Calculated properties

Q: What does HSE06@PBE give for a two-dimensional crystal of Sb<sub>2</sub>SeTe<sub>2</sub> (space group Pm, #6) (1-layer-thick film) (remark: doubtful)?
A: The EA is 4.2 eV.

Q: What does PBE give for a (100)-oriented surface of Pt<sub>3</sub>Ni<sub>4</sub> (space group C2/m, #12) (10.7 Å thick)?
A: The net magnetization is 0.6 μB/atom.

Q: What does PBE0@PBE give for In<sub>2</sub>GaAlN<sub>4</sub> (space group Cm, #8)?
A: The computed energy band gap is 2.7 eV.

Q: What does rSCAN give for a (11-20)-oriented surface of Al<sub>2</sub>PSb (space group R3m, #160) (6.2 Å thick) (remark: doubtful: it includes the strain energy of another functional's geometry)?
A: The surface energy σ is 0.7 J/m².

Q: What does PBE+D3 give for MgZnBr4 (space group P2/m)?
A: The hole effective mass m<sub>h</sub>* harmonically averaged over directions is 1.138 m_e.

Task: estimate the PBE result for a (110)-oriented surface of NbP (space group I4<sub>1</sub>md, #109) (10.5 Å thick).
Answer: computed energy band gap 0.0 eV
In experiments on bulk NbP (non-centrosymmetric tetragonal, I41md), the band gap is 0 eV (metallic, no gap).

Q: What does optB88-vdW give for a two-dimensional crystal of 3R-WS<sub>2</sub> (2 ML)?
A: The cleaving energy is 0.4 J/m².

Q: What does MACE-MPA-0 (machine-learned potential) give for a (10-10)-oriented surface of wurtzite InSb (4.0 Å thick)?
A: The surface energy σ is 0.3 J/m².

Task: estimate the GLLB-SC result for a two-dimensional crystal of Sb<sub>3</sub>Ga<sub>3</sub>Se<sub>6</sub>TeS<sub>2</sub>.
Answer: hole effective mass m<sub>h</sub>* harmonically averaged over directions 0.398 m_e

Q: What does PBEsol give for Zn<sub>5</sub>SSe<sub>4</sub> (space group I-4m2, #119)?
A: The E<sub>f</sub> is -0.7 eV atom⁻¹.

Task: estimate the PBEsol result for GaAlNAs (space group P3m1).
Answer: a-axis lattice constant 3.561 angstrom and c lattice constant 11.81 angstrom

Q: What does HSEsol give for a (11-20)-oriented surface of Al<sub>3</sub>NPAs (space group P3m1, #156) (5.5 Å thick)?
A: The computed energy band gap is 1.4 eV.

Task: estimate the MACE-MPA-0 (machine-learned potential) result for Pd2CdHg3Al2 (space group Pm).
Answer: Voigt–Reuss–Hill shear modulus 12.30 GPa, Young's modulus E in the Hill approximation 34.06 GPa, maximum zone-centre vibrational frequency of the computational cell 268.2 cm⁻¹, PdCd<sub>2</sub>Al–PdHg<sub>2</sub>Al mixing energy (Pm endmembers as reference) -6.648 meV atom⁻¹, Poisson's ratio from the Hill-averaged bulk and shear moduli 0.385 and aggregate compressional wave velocity V<sub>P</sub> 2.535 km/s

Task: estimate the RPBE result for a lead-for-indium substitution in InGa<sub>2</sub>AlO<sub>6</sub> (space group R3, #146) (1 out of 4) (remark: doubtful: it includes the strain energy of another functional's geometry).
Answer: energy of substitution 2.5 eV

Task: estimate the PET-OMat-S (machine-learned potential) result for a (010)-oriented surface of HgZn<sub>3</sub>S<sub>4</sub> (space group Cm, #8) (5.9 Å thick).
Answer: surface energy σ 0.3 J/m²

Q: What does r²SCAN give for a sheet of SnCuO2 (space group P4mm) (3 layers) (remark: doubtful)?
A: The DOS within ~0.2 eV of E<sub>F</sub> is 0.266 states/eV per atom.